We ran HSE06 on PrAg3Te3 [R-3] and found that its bulk modulus in HSE06 is 35 GPa, its shear modulus in HSE06 is 15 GPa and its Young's modulus in HSE06 is 39 GPa.

When CuBC4N4 [No. 215] is calculated with HSE06, the bulk modulus in HSE06 is 56 GPa, the shear modulus in HSE06 is 9 GPa and the Young's modulus in HSE06 is 25 GPa.

When Li2AlBO4 [No. 82] is calculated with HSE06, the bulk modulus in HSE06 is 128 GPa, the shear modulus in HSE06 is 79 GPa and the Young's modulus in HSE06 is 197 GPa.

When BiMn2O5 [Pbam] is calculated with HSE06, the bulk modulus in HSE06 is 140 GPa, the shear modulus in HSE06 is 74 GPa and the Young's modulus in HSE06 is 190 GPa. When it is measured, the bulk modulus is 138 GPa (synchrotron powder XRD in diamond anvil cell).

We ran HSE06 on CaV2O6 [No. 12] and found that its bulk modulus in HSE06 is 41 GPa, its shear modulus in HSE06 is 27 GPa and its Young's modulus in HSE06 is 66 GPa. In the lab, it shows a bulk modulus of 49.1 GPa (powder, high-pressure synchrotron X-ray diffraction).

When LiAgMgI4 [No. 82] is calculated with HSE06, the bulk modulus in HSE06 is 10 GPa, the shear modulus in HSE06 is 5 GPa and the Young's modulus in HSE06 is 13 GPa.

We ran HSE06 on LiNO3 [No. 167] and found that its bulk modulus in HSE06 is 41 GPa, its shear modulus in HSE06 is 25 GPa and its Young's modulus in HSE06 is 63 GPa. Experimentally, it has a bulk modulus of 40 GPa.

When NaGe2N3 [Cmc21] is calculated with HSE06, the bulk modulus in HSE06 is 156 GPa, the shear modulus in HSE06 is 89 GPa and the Young's modulus in HSE06 is 224 GPa.

When BaGe2P2 [No. 105] is calculated with HSE06, the bulk modulus in HSE06 is 54 GPa, the shear modulus in HSE06 is 35 GPa and the Young's modulus in HSE06 is 86 GPa.

When double perovskite Tb2NiMnO6 is calculated with HSE06, the bulk modulus in HSE06 is 196 GPa, the shear modulus in HSE06 is 94 GPa and the Young's modulus in HSE06 is 243 GPa.

When chalcopyrite CuBS2 is calculated with HSE06, the bulk modulus in HSE06 is 118 GPa, the shear modulus in HSE06 is 66 GPa and the Young's modulus in HSE06 is 166 GPa.

When Ba3Sn2O7 [No. 139] is calculated with HSE06, the bulk modulus in HSE06 is 125 GPa, the shear modulus in HSE06 is 69 GPa and the Young's modulus in HSE06 is 176 GPa.

We ran HSE06 on alpha-Zn2V2O7 and found that its bulk modulus in HSE06 is 69 GPa, its shear modulus in HSE06 is 33 GPa and its Young's modulus in HSE06 is 85 GPa. In the lab, it shows a bulk modulus of 58 GPa (powder, synchrotron XRD under pressure).

We ran HSE06 on LaAlTeO6 [No. 163] and found that its bulk modulus in HSE06 is 152 GPa, its shear modulus in HSE06 is 69 GPa and its Young's modulus in HSE06 is 180 GPa.

We ran HSE06 on MgSc2Se4 spinel and found that its bulk modulus in HSE06 is 62 GPa, its shear modulus in HSE06 is 23 GPa and its Young's modulus in HSE06 is 62 GPa.

When Ba2Zn(PO4)2 [C2/m] is calculated with HSE06, the bulk modulus in HSE06 is 63 GPa, the shear modulus in HSE06 is 23 GPa and the Young's modulus in HSE06 is 62 GPa.